| Crystal | Symmetry | Case | Functional | Remark | top zone-centre optical mode [cm-1] | expt. |
|---|---|---|---|---|---|---|
| Ta4Mo3 | R-3m, No. 166 | - | MACE-MPA-0 (machine-learned potential) | without LO-TO splitting | 210 | - |
| BiMoN3 | Cmcm, No. 63 | -3% biaxial strain in (001), no Poisson relaxation | DFT-r2SCAN | without LO-TO splitting | 903 | - |
| Cd3S2Se | Immm, No. 71 | at 1 GPa | DFT-PBEsol | without LO-TO splitting | 242 | - |
| 1T-SnSe2 | P-3m1 | - | vdW-DF | without LO-TO splitting | 224 | - |
| ω-iron | - | - | MACE-MPA-0 (machine-learned potential) | without LO-TO splitting | 199 | - |
| In2S3 (indium(III) sulfide) | R-3c, No. 167 | sheared by +4.5% between the [0001] and [1-100] axes | DFT-PBEsol | without LO-TO splitting | 345 | unstrained In2S3 (beta, I41/amd): highest zone-centre phonon 368 cm⁻¹ (300 K, Raman) |
| ScCu4Cd | F-43m | on the lattice of ScCu4In | DFT-PBEsol | without LO-TO splitting | 308 | - |
| SrMgZn2 | R-3m | on the lattice of SrMgCu2 | DFT-HSE06 | without LO-TO splitting | 304 | - |
| LaAuO2 | R-3m, No. 166 | (0001)-plane biaxial strain: +1% | DFT-PBEsol | without LO-TO splitting | 639 | - |
| MgHg7SSe7 | P3m1 | - | DFT-PBEsol | without LO-TO splitting | 284 | - |
| Hg4SeTe3 | I-42m | - | DFT-PBEsol | without LO-TO splitting | 157 | - |
| Ga2AlBAs4 | P-42m, No. 111 | - | DFT-PBEsol | without LO-TO splitting | 529 | - |
| Ta3ZrW2 | P4/mmm, No. 123 | lattice parameters set to Ta3NbW2 values | DFT-r2SCAN | without LO-TO splitting | 202 | - |
| In2Al2PAs3 | R3m, No. 160 | - | DFT-PBEsol | without LO-TO splitting | 365 | - |
| Mg2Cd3S5 | Imm2 | +1% biaxial strain in the (100) plane | DFT-PBEsol | without LO-TO splitting | 344 | - |
| Ga4AlAs3Sb2 | R3m | -2.4% biaxial strain in the (10-10) plane | DFT-r2SCAN | without LO-TO splitting | 380 | - |
| Nb2Ti2C3 | R3m, No. 160 | - | DFT-PBEsol | without LO-TO splitting | 661 | - |
| Sr2SiO4 (strontium orthosilicate) | I4/mmm, No. 139 | - | MACE-MPA-0 (machine-learned potential) | without LO-TO splitting | 579 | - |
| O | Cmcm | at 6 GPa | vdW-DF-cx | without LO-TO splitting | 1545 | - |
| VPd7 | I4/mmm, No. 139 | under uniaxial strain of +2% in the [110] direction, other dimensions fixed | GFN1-xTB (tight binding) | without LO-TO splitting | 196 | - |
| LaOF (lanthanum oxyfluoride) | P4/nmm, No. 129 | - | DFT-r2SCAN | without LO-TO splitting | 497 | - |
| YScAu2Ge2 | P3m1, No. 156 | (0001)-plane biaxial strain: +1.6% | PET-OMat-S (machine-learned potential) | without LO-TO splitting | 219 | - |
| Ba3Lu4O9 | R32, No. 155 | (0001)-plane biaxial strain: +2% | DFT-PBEsol | without LO-TO splitting | 652 | - |
| AgCu6In | P-6m2, No. 187 | - | DFT-PBEsol | without LO-TO splitting | 227 | - |
| HfMoGe | Pnma, No. 62 | uniaxial [010] strain of +1.5% | DFT-PBEsol | without LO-TO splitting | 310 | - |
| Sc2SiGeSe6 | R3, No. 146 | (0001)-plane biaxial strain: -3% | HSE06+D3(BJ) | without LO-TO splitting | 485 | - |
| wurtzite boron phosphide | - | - | WC | without LO-TO splitting | 818 | BP (zinc blende, F-43m): highest zone-centre phonon 794 cm⁻¹ (300 K, Raman scattering) |
| In3AlSbAs3 | Pmm2, No. 25 | - | DFT (LDA) | without LO-TO splitting | 328 | - |
| ScTeSe | Cm, No. 8 | - | PET-MAD-S 1.6 (machine-learned potential) | without LO-TO splitting | 235 | - |
| monoclinic tungsten(VI) oxide | P21/c, No. 14 | at 5 GPa | DFT-r2SCAN | without LO-TO splitting | 1072 | - |
| WPt3S8 | P-3m1, No. 164 | - | rVV10 | without LO-TO splitting | 335 | - |
| Cd4HgS4Te | Imm2, No. 44 | (001)-plane biaxial strain: -1% | Stillinger-Weber (force field) | without LO-TO splitting | 377 | - |